- Rh3P3I5Cl in #157: HSE06+D3(BJ) volume 23.5 Å³ per atom
- RhAgCu4 in #123: DFT-LDA density of states within about 0.2 eV of the Fermi level 0.688 states/eV per atom
- BaZnOSe in #156: DFT (PBEsol) (remark: without LO-TO splitting) highest zone-center phonon 517 cm⁻¹
- MgY2Ni in Cmmm: r2SCAN meta-GGA lattice constant a 4.859 Å, lattice constant b 4.853 Å, lattice constant c 7.986 Å, density 4.599 g/cm³, mean distance to the nearest neighbour 3.035 Å, mean distance from Ni to its 8 nearest neighbours 2.914 Å
- La2AgNiSb2 in P-6m2: DFT (PBEsol) bulk modulus 79 GPa
- Zr2AgIn in #25: HSE06 hybrid DFT density of states within about 0.2 eV of the Fermi level 0.580 states/eV per atom, mean Fermi velocity 4.089 10⁵ m/s
- Cd2Be2S3Se in Amm2, at 10 GPa: HSE06 hybrid DFT computed band gap 2.77 eV
- Ni2TaAl3 in Cmmm: WC (remark: doubtful: it includes the strain energy of another functional's geometry) formation energy -0.37 eV per atom
- CsCo2P2 in #139, +1.6% strain along [001], no Poisson relaxation: DFT (PBEsol) computed band gap 0.00 eV
- W2IrRu in #139: HSE06 hybrid DFT volume 14.6 Å³ per atom
- In6WO12 in #148, (0001) in-plane biaxial strain of +1.5%: HSE06 hybrid DFT computed band gap 3.57 eV
- zinc-blende CdTe in F-43m: MN15 computed smallest direct gap 2.412 eV; vs measured: band gap = 1.44 eV (298 K)
- SrSc2HfO6 in #146: MACE-MPA-0 (machine-learned potential) elastic constant C44 59.91 GPa, Poisson's ratio (Hill average) 0.292, longitudinal speed of sound in a polycrystal 6.262 km/s, transverse speed of sound in a polycrystal 3.392 km/s, elastic Debye temperature 476.6 K
- hcp Au in P63/mmc, +1% uniaxial strain along [11-20], other dimensions held: r2SCAN meta-GGA mean distance to the nearest neighbour 2.893 Å, shortest distance from Au to its first shell of neighbours 2.893 Å, longest distance from Au to its first shell of neighbours 2.958 Å
- MgCo3Al2 in P4/mmm: DFT (PBEsol) bulk modulus 153 GPa
- RuAsO4 in I41md: PET-OMat-S (machine-learned potential) (remark: without LO-TO splitting) highest zone-center phonon 721 cm⁻¹
- Hf2Ti2CN3 in P3m1: r2SCAN meta-GGA volume 10.8 Å³ per atom
- HfNbMo2C4 in #25: r2SCAN+SOC formation energy -0.41 eV per atom
- Cs2SeI4 in #139, biaxially strained by +2.4% in the (001) plane, cell otherwise fixed: CHGNet 0.3.0+D3(BJ) (machine-learned potential) (remark: without LO-TO splitting) highest zone-center phonon 136 cm⁻¹
- RbZn4P2As in P4/mmm: PBEsol+SOC (remark: without LO-TO splitting) highest zone-center phonon 309 cm⁻¹
- Ca3Sn2PbTe6 in #12: HSE06 hybrid DFT lattice constant a 14.32 Å, lattice constant b 6.399 Å, lattice constant c 9.058 Å, density 5.612 g/cm³, mean distance to the nearest neighbour 3.180 Å, β of the conventional cell 108.5 °
- Pb4SnTe5 in #71: r2SCAN+rVV10 computed band gap 0.75 eV; vs measured: Pb0.8Sn0.2Te (alloy, Fm-3m): band gap = 0.21 eV (300 K, p-type, electrolyte contact, near-surface region, capacitance-voltage extrapolation)
- c-trihafnium tetranitride, -1.5% uniaxial strain parallel to [110]: DFT-LDA computed smallest direct gap 0.847 eV; vs measured: unstrained Hf3N4 (I-43d): band gap = 1.8 eV (at an unstated temperature, by x-ray absorption and emission)
- YAlO3 (yttrium monoaluminate) in #74: DFT (PBEsol) computed smallest direct gap 4.357 eV
- Li2MgZnAs2 in #115, (1+1) SL: DFT (PBEsol) (remark: doubtful) static dielectric constant 15.9
- C11b Zr2Pd, strained +4.5% in shear between [110] and [001]: DFT (PBEsol) (remark: without LO-TO splitting) highest zone-center phonon 230 cm⁻¹
- NaAsSe2 in R-3m: PET-OMat-S (machine-learned potential) formation energy -0.51 eV per atom
- CuIn3Sb2S2 in #115: SevenNet-l3i5 (machine-learned potential) volume 28.5 Å³ per atom
- NbV3Pd8 in #12: HSE06 hybrid DFT computed band gap 0.00 eV
- HfTaNbC3 in P-3m1: DFT (PBEsol) density of states within about 0.4 eV of the Fermi level 0.301 states/eV per atom, shear modulus (Hill average) 223.1 GPa, Young's modulus (Hill average) 537.7 GPa, elastic constant C11 591.3 GPa, elastic constant C12 141.1 GPa, elastic constant C13 180.2 GPa
- AlB2N2P in #119: TASK electron effective mass 0.34 electron masses
- MgZnO2 in #21: HLE16 computed band gap 4.04 eV; vs measured: MgZnO2 (alloy, P63mc): band gap = 4.5 eV (film)